Calculated properties

HSE06 gives gallium monoarsenide a calculated min. direct gap of 1.261 eV. When it is measured, the band gap is 1.43 eV (sphalerite, at Γ).
r²SCAN predicts that HfWTi2O8 (space group Cmmm) (-3% uniaxial strain along [100]) has a net magnetization of 0.17 Bohr magnetons per atom.
r²SCAN predicts that rhombohedral B4 Ge1 (space group R-3m, No. 166) has an atomic volume of 9.7 Å^3/atom.
GGA-PBEsol gives trigonal As2 Ga3 N1 (space group P3m1, No. 156) a density of states N(E) averaged over approximately EF ± 0.2 eV of 0.097 states/eV per atom.
r²SCAN gives tetragonal Ca3 Ge8 La1 (space group P-4m2, No. 115) ((100) plane strained biaxially by +1%, remaining dimensions unchanged) an average distance from each atom to its closest neighbor of 2.690 angstrom, a shortest Ca–neighbor distance in the first coordination shell of 3.184 angstrom and a maximum first-shell bond length around calcium of 3.450 angstrom.
r²SCAN gives rutile ruthenium oxide ((001) plane strained biaxially by +2.4%, remaining dimensions unchanged) an average distance from each atom to its closest neighbor of 1.977 angstrom, a shortest O–neighbor distance in the first coordination shell of 1.977 angstrom and a maximum first-shell bond length around oxygen of 2.008 angstrom.
MACE-MPA-0 (machine-learned potential) gives ScPb2TaO6 (space group Amm2) an atomic volume of 14.3 Å^3/atom.
GGA-PBE gives monoclinic O9 Pb3 Sn1 Ti2 (space group Cm, No. 8) ((001) plane strained biaxially by -0.75%) an atomic volume of 14.5 Å^3/atom.
GFN1-xTB (tight binding) predicts that titanium(III) nitride ((001) plane strained biaxially by +1%) has a wavenumber of the lowest-lying optical phonon at the Brillouin zone centre (negative if imaginary) of 260.8 1/cm.
r²SCAN predicts that tetragonal Fe1 N1 O2 Sr1 (space group P4/mmm, No. 123) ((001) plane strained biaxially by +2%) has a density of states N(E) averaged over approximately EF ± 0.2 eV of 0.441 states/eV per atom, a near-EF spin polarization of 30.98 % and a largest local spin magnetic moment μ_spin of 2.781 μB.
SevenNet-l3i5 (machine-learned potential) predicts that monoclinic C2 N3 V2 W3 (space group Pm, No. 6) has a wavenumber of the lowest-lying optical phonon at the Brillouin zone centre (negative if imaginary) of 86.09 1/cm.
GGA-PBEsol gives a two-dimensional (2D) nanosheet of Ga1 In5 Se6 (biaxially strained in plane by +3%) an ionisation energy of 5.80 eV.
GGA-PBE predicts that trigonal Nb1 Ti2 (space group P-3m1, No. 164) has a density of states N(E) averaged over approximately EF ± 0.2 eV of 1.371 states/eV per atom.
rSCAN predicts that tetragonal thallium tetrafluoroaluminate (space group P4/mmm, No. 123) (remark: doubtful: it includes the strain energy of another functional's geometry) has a total energy with respect to the I4/mcm structure of 1.22 meV/atom.
GGA-PBE predicts that tetragonal Cd2 S1 Se2 Zn1 (space group I-4m2, No. 119) has an atomic volume of 26.3 Å^3/atom.
GGA-PBEsol gives orthorhombic Ag1 Bi1 K2 (space group Cmcm, No. 63) ([100] axis strained uniaxially by -0.75%) a directionally averaged hole effective mass (harmonic mean) of 1.270 mₑ.
GGA-PBE gives monoclinic N8 Si5 Zr1 (space group Pm, No. 6) a Zr-site bond length averaged over the 4 nearest neighbours of 1.999 angstrom.
GGA-PBEsol predicts that cubic PbTiO3 (space group Pm-3m) has an atomic volume of 12.0 Å^3/atom. Experiment gives PbTiO3 (P4mm) a volume of 12.68 Å³/atom (298 K, diffraction).
GGA-PBEsol gives monoclinic Fe1 Ni2 Ti2 Zr1 (space group P2_1/m, No. 11) ((001) plane strained biaxially by +2%) a density of states N(E) averaged over approximately EF ± 0.4 eV of 0.800 states/eV per atom, an E_strained − E_unstrained of 7.266 meV/atom and a half-trace of the in-plane stress tensor (compression negative) of 4.165 GPa.
r²SCAN gives tetragonal Fe1 Mn1 (space group P4/mmm, No. 123) (remark: doubtful) an atomic volume of 10.2 Å^3/atom.
PBE+D3(BJ) predicts that monoclinic Mo1 S1 Se1 (space group Cm, No. 8) ((100) plane strained biaxially by +1.5%) has a unit-cell edge length a of 25.37 angstrom, a b of 3.260 angstrom, a length of lattice vector c of 5.642 angstrom, a D_calc of 6.041 g cm⁻³, an average distance from each atom to its closest neighbor of 2.451 angstrom and a shortest S–neighbor distance in the first coordination shell of 2.402 angstrom.
rev-vdW-DF2 gives trigonal Ge2 Sb1 Sc1 Te5 (space group P3m1, No. 156) an atomic volume of 29.1 Å^3/atom.
PET-OMAD-S (machine-learned potential) gives monoclinic Ag3 Co1 In2 O6 (space group C2/m, No. 12) an incompressibility of 133 GPa.
r²SCAN predicts that hexagonal Al1 B3 N4 (space group P-6m2, No. 187) has a CBM effective mass of 0.90 mₑ.